TlLa2Cl7 (R3) by HSE -> E_form -2.31 eV per atom
CsBaPt2As2 (P-6m2) by r²SCAN -> E_form -0.80 eV per atom
MgZr2OsCu2 (P-3m1) by r²SCAN -> E_form -0.27 eV per atom
Hf3Zr2Pb2C4 (R-3m) by r²SCAN -> E_form -0.83 eV per atom
Cs2ZrMo(CN)6 (Fm-3m) by r²SCAN -> E_form -0.42 eV per atom
K2ZnPb (Cmcm) by r²SCAN+rVV10 -> E_form -0.19 eV per atom
LiYbInPb (Pmmm), spin-paired calculation by r²SCAN -> E_form -0.48 eV per atom
Li4Mg3GeAs2 (P3m1) by r²SCAN -> E_form -0.68 eV per atom
Ta3Ir3Ge2C (P63/mcm) by r²SCAN -> E_form -0.36 eV per atom
CsMn2Te2 (Fmmm) by r²SCAN -> E_form -0.74 eV per atom
Na3MgSbTe (R3m) by r²SCAN+rVV10 -> E_form -0.82 eV per atom
Na3Mg2Cd4P5 (P3m1) by r²SCAN -> E_form -0.46 eV per atom
Na2ZnH4 (Fddd) by GGA-PBE -> E_form -0.16 eV per atom
LiRhV2O6 (Pnnm) by r²SCAN -> E_form -2.09 eV per atom
LiBeSbF6 (P2_1) by r²SCAN -> E_form -2.93 eV per atom
NaBeAs (P4/nmm) by HSE -> E_form -0.47 eV per atom
Sc3BeAl3Si2 (P-62m) by r²SCAN -> E_form -0.59 eV per atom
Na2UF6 (Immm) by r²SCAN+U -> E_form -3.61 eV per atom
CaCoSi2O6 pyroxene by r²SCAN+U+rVV10 -> E_form -2.88 eV per atom
NbCo2IrH (P4_2/mmc) by r²SCAN -> E_form -0.15 eV per atom
LuFeGa5 (P4/mmm) by r²SCAN -> E_form -0.36 eV per atom
In2SnTe (I-42d) by HSE06+D3 -> E_form -0.13 eV per atom
EuGa3 (Pm-3m) by r²SCAN -> E_form -0.39 eV per atom
Na2Ca2ThO5 (C2/m) by r²SCAN -> E_form -2.96 eV per atom
TmScO3 (R32) by r²SCAN -> E_form -3.88 eV per atom
LiBi3O4Br2 (Amm2) by optB86b-vdW -> E_form -1.43 eV per atom
PbCu2Cl6 (P2_1) by r²SCAN+rVV10 -> E_form -0.98 eV per atom
ZnCo2S4 (Fd-3m) by r²SCAN -> E_form -0.65 eV per atom
TlAgSe (Pnma) by HSEsol -> E_form -0.29 eV per atom [experiment: formation enthalpy = -74.3 kJ/mol, or -0.2567 eV/atom (298 K, EMF)]
BaTh2SeS4 (I4/mcm) by HSE06+D3 -> E_form -2.27 eV per atom
beta-sodium disulfide (P6_3/mmc) by HSE -> E_form -0.92 eV per atom [experiment: formation enthalpy = -398 kJ/mol (powder, 298.15 K, experimental value quoted from the National Bureau of Standards tables)]
zirconium disulfide (ZrS2) (Pnma) by r²SCAN -> E_form -1.65 eV per atom [experiment: ZrS2 (hexagonal, P-3m1): formation enthalpy = -577.4 kJ/mol (298 K)]